{"formula": "RbAuCdS₂", "sg": "Pcca", "case": "neutral Au_{Cd}, supercell of 40 atoms", "xc": "DD-RSH-CAM", "remark": "doubtful", "computed largest eigenvalue gap in the neighborhood of the Fermi level [eV]": 2.021, "observed": "undoped RbAuCdS2 (orthorhombic): band gap = 2.81 eV"}
{"formula": "Ca₃In₃Sn₂", "sg": "Cmcm", "xc": "HSE", "computed electronic band gap [eV]": 0.00}
{"formula": "Ba2Sr2Ca3", "sg": "P-1", "case": "(100) surface, 7.7 Å film", "xc": "r2SCAN+SOC", "WF [eV]": 2.49}
{"formula": "Sn3GeSi10", "sg": "Cm", "case": "neutral H interstitial, 42-atom cell", "xc": "GGA-PBEsol", "density of states N(E) averaged over approximately EF ± 0.4 eV [states/eV per atom]": 0.090}
{"formula": "Cd₂OTe", "sg": "I4̄2d", "case": "(110) face, slab thickness = 6.1 Å", "xc": "HSE", "electron affinity [eV]": 4.04}
{"formula": "BiSbIn₆S₁₂", "sg": "Pm", "xc": "r²SCAN", "mixing enthalpy with respect to P21/m BiIn₃S₆ and P21/m SbIn₃S₆ [meV atom⁻¹]": -0.155}
{"formula": "Pb₅CdSe₃Te₃", "sg": "Pmm2", "case": "neutral Te_{Pb} (site 1 of 5), 24-atom host supercell, chemical potentials taken from the elemental phases", "xc": "HSE", "remark": "doubtful: it includes the strain energy of another functional's geometry", "formation enthalpy [eV]": 2.39}
{"formula": "Sc₃Pt₇Si₄", "sg": "P1̄", "case": "neutral Sc_{Pt} (next to 2 Si), 28-atom host supercell, chemical potentials taken from the elemental phases", "xc": "HSE", "remark": "doubtful: it includes the strain energy of another functional's geometry", "formation enthalpy [eV]": 0.98}
{"formula": "CdTe", "sg": "Pbca", "xc": "r²SCAN", "formation energy per atom [eV per atom]": -0.52, "observed": "CdTe (F-43m): formation enthalpy = -92 kJ/mol (298 K)"}
{"formula": "Sr3V2O8", "sg": "C2", "case": "(100) surface, 8.7 Å film", "xc": "GGA-PBEsol", "ionization energy [eV]": 5.85}
{"formula": "Zr8Au", "sg": "I4/mmm", "case": "(101) surface, 11.6 Å film", "xc": "GGA-PBEsol", "density of states N(E) averaged over approximately EF ± 0.2 eV [states/eV per atom]": 1.385}
{"formula": "ordered Mg₀.₇₅Cd₀.₂₅Te", "sg": "P4̄m2", "case": "Bi_{Te} (next to 2 Cd and 2 Mg), 1-in-16 replacement", "xc": "HSE", "remark": "doubtful", "computed largest eigenvalue gap in the neighborhood of the Fermi level [eV]": 1.393, "total spin moment ms of the cell [Bohr magnetons]": 1, "largest local magnetic moment (spin contribution) [Bohr magnetons]": 0.340, "observed": "Mg0.75Cd0.25Te (alloy, F-43m): band gap = 2.8 eV (film)"}
{"formula": "MgRh₄Al₃", "sg": "P4/mmm", "case": "neutral Rh_{Al} (site 2 of 3), supercell of 32 atoms", "xc": "r2SCAN+SOC", "density of states N(E) averaged over approximately EF ± 0.4 eV [states/eV per atom]": 0.318}
{"formula": "Mg5Pt6In", "sg": "Immm", "case": "(001) surface, 12.5 Å film", "xc": "optPBE-vdW", "WF [eV]": 4.38}
{"formula": "MgCdZn2Te4", "sg": "P3m1", "case": "(11-20) surface, 4.4 Å film", "xc": "r²SCAN", "ionization energy [eV]": 5.96}
{"formula": "Cs₂CaCd₂Te₄", "sg": "C2/m", "case": "neutral Cdᵢ, supercell of 36 atoms", "xc": "DSH", "computed largest eigenvalue gap in the neighborhood of the Fermi level [eV]": 2.097, "computed ε(lowest unoccupied) − ε(highest occupied) [eV]": 2.097}
{"formula": "CaV2O5", "sg": "P21/m", "case": "Bi substituting for Ca, 1 in 4", "xc": "rev-vdW-DF2", "remark": "doubtful", "total spin moment ms of the cell [Bohr magnetons]": 0.032, "largest local magnetic moment (spin contribution) [Bohr magnetons]": 1.105}
{"formula": "Hf₅In", "sg": "P6̄2m", "case": "(101̄0) face, slab thickness = 9.4 Å", "xc": "GGA-PBEsol", "WF [eV]": 3.38}
{"formula": "BaSrCa2Zn2N4", "sg": "Amm2", "xc": "r2SCAN+SOC", "mixing enthalpy with respect to I4mm SrCaZnN₂ and I4mm BaCaZnN₂ [meV atom⁻¹]": 13.31}
{"formula": "NiIn₃", "sg": "P4₂/mnm", "xc": "vdW-DF-cx", "remark": "doubtful: it includes the strain energy of another functional's geometry", "formation energy per atom [eV per atom]": -0.01}
{"formula": "TiCu₄Al", "sg": "Cmmm", "xc": "LAK", "density of states N(E) averaged over approximately EF ± 0.4 eV [states/eV per atom]": 0.289}
{"formula": "β-cristobalite SiO₂", "sg": "I4̄2d", "case": "neutral Vac_{O}, supercell of 24 atoms", "xc": "GGA-PBEsol", "average nearest-neighbor outward relaxation at the defect site [Å]": -0.320, "largest displacement magnitude among host-lattice atoms [Å]": 0.719}
{"formula": "Al₆C₃N₂", "sg": "R3̄m", "case": "Se_{N}, 1-in-8 replacement", "xc": "r2SCAN+D4", "remark": "doubtful: it includes the strain energy of another functional's geometry", "ΔE_sub [eV]": 3.44}
{"formula": "SrInBF₆", "sg": "P1", "case": "two-dimensional (2D) nanosheet, 2 layers thick", "xc": "vdW-DF", "computed electronic band gap [eV]": 2.06}
{"formula": "BaIrRhB₂", "sg": "I4̄m2", "case": "(100) face, slab thickness = 5.8 Å", "xc": "HSE12s", "computed electronic band gap [eV]": 0.00}
{"formula": "Nb2C", "sg": "P-3m1", "case": "(10-10) surface, 10.8 Å film", "xc": "GGA-PBEsol", "computed electronic band gap [eV]": 0.00, "observed": "bulk NbC0.5 (alloy, orthorhombic): band gap = 0 eV (a metal, no gap)"}
{"formula": "molybdenite (MoS₂)", "sg": "P6₃/mmc", "case": "Hf_{Mo}, 12.5% Hf-doped", "xc": "rVV10", "computed largest eigenvalue gap in the neighborhood of the Fermi level [eV]": 0.261, "computed ε(lowest unoccupied) − ε(highest occupied) [eV]": 0.000}
{"formula": "Mo₃Si₄Ge₂", "sg": "C2", "xc": "HSE03", "median optical transition energy E_med [eV]": 3.256}
{"formula": "ordered GaTe₀.₅S₀.₅", "sg": "P3̄m1", "case": "two-dimensional (2D) nanosheet, 4 layers thick", "xc": "HSE06+D3", "ionization energy [eV]": 5.74}
{"formula": "KCuC₂", "sg": "P4₂/mmc", "case": "neutral Vac_{C}, supercell of 32 atoms", "xc": "GGA-PBEsol", "total spin moment ms of the cell [Bohr magnetons]": 2, "largest local magnetic moment (spin contribution) [Bohr magnetons]": 0.645}
{"formula": "SrCu2AsSb", "sg": "P4/nmm", "case": "(100) surface, 4.4 Å film", "xc": "r2SCAN+SOC", "WF [eV]": 3.95}
{"formula": "LaRhBN", "sg": "P4/nmm", "case": "(001) surface, 7.5 Å film", "xc": "MS0", "remark": "doubtful: it includes the strain energy of another functional's geometry", "surface formation energy [J/m^2]": 0.94}